Computed values

formula; space group; system; theory; remark; result; lab value
La2AlGe2; Cmcm; -; DFT (r2SCAN); the magnetic order is undecided; "maximum magnetic moment on an individual atom 0.21 μB; μ_0M_s 0.06 T; absolute DOS spin polarization at EF 7 %; FM stabilisation energy against the most favourable competing order 2 meV per magnetic atom"; -
Gd2S3-type Sc2O3; Pnma, No. 62; -; DFT-PBE; -; atomic volume 10.6 Å3/atom; Sc2O3 (Ia-3): volume = 11.80 Å³/atom (diffraction)
tetragonal YbCrAs; P4/nmm, No. 129; -; r²SCAN linear response, Monte Carlo; -; antiferromagnetic ordering temperature T_N from linear-response exchange parameters 1035 K; -
tetragonal Tl5Te2I; I4/mcm, No. 140; -; G0W0 with spin-orbit coupling; -; calculated E_gap 0.78 eV; -
hexagonal Ca3La3AlBi2; P-62m, No. 189; -; DFT (r2SCAN); -; formation energy per atom -0.63 eV/atom; -
tetragonal Co4Zn; P41212, No. 92; -; DFT (r2SCAN); -; "maximum magnetic moment on an individual atom 1.91 μB; μ_0M_s 1.41 T; absolute DOS spin polarization at EF 52 %; FM stabilisation energy against the most favourable competing order 183 meV per magnetic atom"; -
tetragonal Na4GeO4; P-421c, No. 114; -; DFT (r2SCAN); -; formation energy per atom -1.83 eV/atom; -
Cs2AgYBr6; Fm-3m; -; hybrid DFT (HSE06); -; formation energy per atom -1.77 eV/atom; -
tetragonal CaBe2B2N4; P4/m, No. 83; -; DFT-PBE; -; "crystallographic density Dx 3.30 g/cm3; cohesive energy per atom 5.68 eV/atom"; -
orthorhombic KAgZrSe3; Cmcm, No. 63; -; DFT-PBE; -; "crystallographic density Dx 5.00 g/cm3; cohesive energy per atom 3.96 eV/atom"; -
CsNiF4; Pmma; -; r²SCAN+U; -; "crystallographic density Dx 4.80 g/cm3; energy relative to the most stable decomposition products 57 meV atom⁻¹"; -
LaZrO2N; Pnma; -; DFT (r2SCAN); -; calculated E_gap 2.06 eV; band gap = 2.8 eV
tetragonal SrGd2Mg2; I4/mmm, No. 139; -; DFT-PBE; -; calculated E_gap 0.00 eV; -
orthorhombic TbScS3; Cmcm, No. 63; -; DFT (r2SCAN); -; "crystallographic density Dx 4.80 g/cm3; energy relative to the most stable decomposition products -5 meV atom⁻¹"; -
triclinic TlSi2BTe6; P1, No. 1; -; HSEsol; -; calculated E_gap 1.89 eV; -
hexagonal Th6MgAu3; P63mc, No. 186; NM calculation; DFT (r2SCAN); -; "crystallographic density Dx 11.62 g/cm3; cohesive energy per atom 5.07 eV/atom; D(EF) 1.117 per eV per atom"; -
monoclinic ordered Hf0.5Ti0.5O2; C2/m, No. 12; -; DFT (r2SCAN); -; atomic volume 12.8 Å3/atom; -
tetragonal Sc(SO4)Br; P4/nmm, No. 129; -; r²SCAN+rVV10; -; atomic volume 16.1 Å3/atom; -
monoclinic CuBS3; Cc, No. 9; -; DFT (r2SCAN); -; formation energy per atom -0.25 eV/atom; -
monoclinic Li5GaS4; P21/m, No. 11; -; DFT-PBE; -; "crystallographic density Dx 2.27 g/cm3; cohesive energy per atom 3.50 eV/atom"; -
MgBe5SiC4; R3m; -; DFT (r2SCAN); -; atomic volume 8.3 Å3/atom; -
rhombohedral BaMo6S8; R-3, No. 148; -; DFT (r2SCAN); -; "crystallographic density Dx 5.34 g/cm3; energy relative to the most stable decomposition products -23 meV atom⁻¹; cohesive energy per atom 5.03 eV/atom; D(EF) 0.22 per eV per atom"; -
PbCu3O4; Imma; -; DFT (r2SCAN); -; formation energy per atom -0.86 eV/atom; -
cubic V6GaP; Pm-3, No. 200; -; DFT-PBE; -; formation energy per atom -0.40 eV/atom; -
orthorhombic LiInHfO4; Imma, No. 74; -; hybrid DFT (HSE06); -; calculated E_gap 4.49 eV; -
tetragonal CeCo4B4; P42/nmc, No. 137; -; DFT (r2SCAN); -; "crystallographic density Dx 7.83 g/cm3; energy relative to the most stable decomposition products 5 meV atom⁻¹; cohesive energy per atom 5.69 eV/atom; D(EF) 0.26 per eV per atom"; -
orthorhombic KPdCrF6; Imma, No. 74; -; r²SCAN+U; -; "maximum magnetic moment on an individual atom 2.37 μB; μ_0M_s 0.08 T; FM stabilisation energy against the most favourable competing order -35 meV per magnetic atom"; -
trigonal Pd2HgSb2; P3m1, No. 156; NM calculation; r²SCAN+rVV10; -; "crystallographic density Dx 10.17 g/cm3; cohesive energy per atom 3.33 eV/atom; D(EF) 0.425 per eV per atom"; -
triclinic Cs4Ti2Si2S11; P1, No. 1; NM calculation; r²SCAN+rVV10; -; "crystallographic density Dx 3.02 g/cm3; cohesive energy per atom 4.25 eV/atom"; -
monoclinic W2Mo3Te6Cl6; Cm, No. 8; -; r²SCAN+rVV10; -; "crystallographic density Dx 6.36 g/cm3; energy relative to the most stable decomposition products 19 meV atom⁻¹; cohesive energy per atom 4.06 eV/atom"; -
hexagonal NaBeP; P-6m2, No. 187; -; a fit to the RPA's screening (on r²SCAN's bands); -; inverse screening length 1.16 Å⁻¹; -
tetragonal CaF2; I41/amd, No. 141; -; DFT-PBE; -; atomic volume 18.6 Å3/atom; CaF2 (Fm-3m): volume = 13.59 Å³/atom (298 K, diffraction)